First-principles data

r2SCAN gives Sn3Ge6Si5 [#160] a unit-cell edge length a of 4.087 Å, a cell parameter along the c axis of 70.24 Å, a theoretical density of 4.571 g/cm3 and an average distance from each atom to its closest neighbor of 2.456 Å.
SOGGA11 gives PtIr2NiGe4 [#6] a calculated E_gap of 0.0 eV.
HSE06+D3(BJ) predicts that C16H6F4N2O2 [#14] has an electron effective mass m* of 4.67 m₀.
r²SCAN+rVV10 gives BaCd2 [#74] a calculated E_gap of 0.0 eV.
r²SCAN+D3(BJ) gives TaNb5C3Se6 [Cm] an electronic density of states near the Fermi level (within about 0.4 eV) of 0.238 states/eV per atom, a Hill shear modulus of 43.37 GPa, a VRH-averaged elastic modulus E of 107.9 GPa and a Voigt-Reuss-Hill Poisson ratio ν_VRH of 0.244.
evGW0@r²SCAN gives BTe3O3F15 [#176] a calculated minimum direct band gap of 9.680 eV.
PBEsol+DMFT predicts that FePt3Pd12 [#123] (at 5 GPa) has a largest persistent d-electron local moment in the paramagnet of 3.082 μB and a max. instantaneous d moment of 3.192 μB.
PBEsol gives CsErCdTe3 [#63] (-0.75% uniaxial strain along [001]) a unit-cell edge length a of 4.403 Å, a unit-cell parameter b of 17.01 Å, a cell parameter along the c axis of 11.49 Å, a theoretical density of 6.139 g/cm3, an average distance from each atom to its closest neighbor of 3.010 Å and a smallest first-neighbour distance of cadmium of 2.773 Å. Experimentally, CsErCdTe3 (Cmcm) has a = 4.463, b = 16.812, c = 11.706 Å (293 K, diffraction, on the paper's own axes). Experimentally, unstrained CsErCdTe3 (orthorhombic, Cmcm) has a density of 6.016 g/cm³ (X-ray density).
SevenNet-0 (machine-learned potential) predicts that CrRu3Al2 [#65] has a compression modulus of 208 GPa.
LAK predicts that PtPdSi [#129] has an electronic density of states near the Fermi level (within about 0.2 eV) of 0.172 states/eV per atom.
WC predicts that Ti4InN2S [P-6m2] (-2.4% biaxial strain in the (11-20) plane) has an electronic density of states near the Fermi level (within about 0.2 eV) of 0.510 states/eV per atom.
r2SCAN predicts that Sc4SnSbTe2 [#10] has an electronic density of states near the Fermi level (within about 0.2 eV) of 0.323 states/eV per atom.
PET-MAD-S 1.6 (machine-learned potential) predicts that Ta2NbIr3Al3 [#38] has a formation energy of -0.7 eV/atom.
LDA gives Re5Fe3 [#65] an electronic density of states near the Fermi level (within about 0.2 eV) of 0.943 states/eV per atom, a Hill shear modulus of 175.9 GPa, a VRH-averaged elastic modulus E of 456.7 GPa, a Voigt-Reuss-Hill Poisson ratio ν_VRH of 0.298, a longitudinal sound speed in the polycrystalline material of 5.828 km/s and a transverse elastic wave velocity in the polycrystal of 3.126 km/s.
WC predicts that Sc5Zn4Al [#123] has a volume of 18 Å³/atom.
HSE06 gives VAu2 [#63] (-0.5% biaxial strain in the (001) plane) an electronic density of states near the Fermi level (within about 0.4 eV) of 0.317 states/eV per atom and a largest on-site spin moment of 2.400 μB.
PBEsol gives Au3VTe4 [#111] a formation energy of 0.0 eV/atom.
r²SCAN+rVV10 gives MgSn2I6 [#12] a calculated minimum direct band gap of 2.521 eV.
HSE06 predicts that CdHgZn2Te4 [Pm] (-2.4% biaxial strain in the (001) plane) has a unit-cell edge length a of 7.217 Å, a unit-cell parameter b of 4.371 Å, a cell parameter along the c axis of 7.923 Å, a theoretical density of 6.340 g/cm3, an average distance from each atom to its closest neighbor of 2.681 Å and a smallest first-neighbour distance of tellurium of 2.631 Å.
HSE12s predicts that TaCoNiGa [#111] (remark: doubtful: it includes the strain energy of another functional's geometry) has a relative energy E_rel (reference: F-43m ordering) of -443.2 meV per atom.
HSE06 predicts that TaVCo [#125] has a calculated E_gap of 0.0 eV.
optB88-vdW+U gives C14H22CuN4 [P-1] (at 0.5 GPa) a total magnetic moment per atom of 0.0 Bohr magnetons per atom.
HSE06 predicts that ordered Na0.75Li0.25BC [#187] has a formation energy of -0.1 eV/atom.
evGW@r²SCAN predicts that ordered Rb2MgSn0.5Si0.5 [#38] has a calculated minimum direct band gap of 0.931 eV.